DFT results

SrPd₂SiAs (I4mm), lattice fixed to that of SrPd₂SiP by MS1 => electronic DOS in a window of about ±0.2 eV centered on the Fermi energy 0.432 states/eV per atom
Zn7S3Te4 (Imm2), +3% shear strain between [001] and [100] by HSE06 => computed minimum direct band gap 1.548 eV, energy difference ΔE with respect to the unstrained lattice 2.529 meV/atom, shear stress 1.087 GPa
Ni₃SbSn₂ (P6/mmm) by PBEsol => bulk modulus B_0 128 GPa
In₃Ga₂Al₂Sb₇ (I4̄m2) by vdW-DF3-opt1 => atomic volume 31.4 Å^3/atom
PtAl (P4/nmm) by r2SCAN+SOC => formation energy per atom -0.98 eV atom⁻¹ [observed: PtAl (P213): formation enthalpy = -47.95 kcal/mol (298 K)]
Ba3CdTa2O9 (P-3m1) by WC => computed minimum direct band gap 3.719 eV
platinum, uniaxial strain ε = +3% along [111] by r2SCAN => electronic DOS in a window of about ±0.2 eV centered on the Fermi energy 1.691 states/eV per atom, mean magnitude of the group velocity on the Fermi surface 4.368 10⁵ m/s, ħω_p (directional average) 8.930 eV, unscreened plasma energy in the basal plane 9.221 eV, ħω_p,c 8.317 eV, bulk resistivity × MFP, directional mean 3.719 10⁻¹⁶ Ω m² [observed: unstrained Pt (Fm-3m): plasma energy = 5.15 eV (Drude fit by eye to infrared optical constants); unstrained Pt (fcc, Fm-3m): plasma energy = 5.15 eV (optical)]
β-MoSi2 (P6222), +1.8% shear strain between [1-100] and [0001] by PBEsol0 => computed electronic band gap 1.20 eV
In6AlP5As2 (R3m) by r2SCAN => lowest optical phonon frequency at Γ (imaginary shown as negative) 30.27 1/cm, average lattice thermal conductivity at 300 K 27.71 W/m-K, κ_L perpendicular to c at 300 K 31.12 W/m-K, lattice thermal conductivity in the c direction at 300 K 20.90 W/m-K, mean κ_lat of the monoisotopic crystal at T = 300 K 27.81 W/m-K
FeCd₂Ag (P4/mmm), +2% isotropic strain within the (001) plane by r2SCAN-L => magnetic moment 0.65 μB per atom
Sr₃Ca₃CoCu₂Al₃ (Cm) by SG4 => electronic DOS in a window of about ±0.4 eV centered on the Fermi energy 0.888 states/eV per atom
ZrPtGe (P6₃mc) by PET-OMAD-S (machine-learned potential) => arithmetic mean of the Voigt and Reuss shear moduli 58.37 GPa, E_VRH 154.7 GPa, c11 245.8 GPa, c12 159.9 GPa, c13 91.26 GPa, c33 189.8 GPa
PdAuCuSn₂ (P3m1) by PET-OMat-S (machine-learned potential) => bulk modulus B_0 88 GPa
BeMg₃S₃Se (R3m) by PBEsol => computed electronic band gap 2.53 eV
GeSbSe₃ (R3̄), +1% strain along the [11̄00] axis, no transverse cell relaxation by r2SCAN+D3(BJ) => energy difference ΔE with respect to the unstrained lattice 0.655 meV/atom, applied uniaxial stress (σ > 0 for tension) 0.777 GPa
BaGe3Si (I4mm) by PET-MAD-S 1.6 (machine-learned potential) (remark: doubtful: it relaxed to a cell whose proportions differ from the given one's by over 8%; without LO-TO splitting) => highest Γ-point phonon frequency 220 1/cm
Na₃WO₃F₃ (R3) by r2SCAN => unit-cell edge length a 5.591 Å, lattice parameter c 14.60 Å, ρ 4.510 g/cm^3, average nearest-neighbour interatomic distance 2.026 Å, average bond length from Na to its 6 closest atoms 2.346 Å
magnesium germanium phosphide (I4̄2d) by evGW0@r2SCAN => computed minimum direct band gap 2.102 eV [observed: MgGeP2 (sphalerite, F-43m): band gap = 2.0 eV]
SrCaPt₂Ga (Imm2), (010) in-plane biaxial strain of -1.5%, no out-of-plane cell relaxation by PBEsol (remark: without LO-TO splitting) => highest Γ-point phonon frequency 231 1/cm
Sc₃InAl₂N₆ (Pmmm) by HSE06 => atomic volume 10.6 Å^3/atom
La₃Zn₂Ga (P4/mmm) by r2SCAN+SOC => atomic volume 26.6 Å^3/atom
oxygen difluoride (I4₁/amd) by r2SCAN+D3(BJ) (remark: doubtful: two programs disagree under rVV10) => atomic volume 16.5 Å^3/atom
calcium hafnate (R3̄) by r2SCAN => atomic volume 13.5 Å^3/atom
HfGa₇ (Fm3̄m) by PET-OMat-S (machine-learned potential) => lowest optical phonon frequency at Γ (imaginary shown as negative) -31.40 1/cm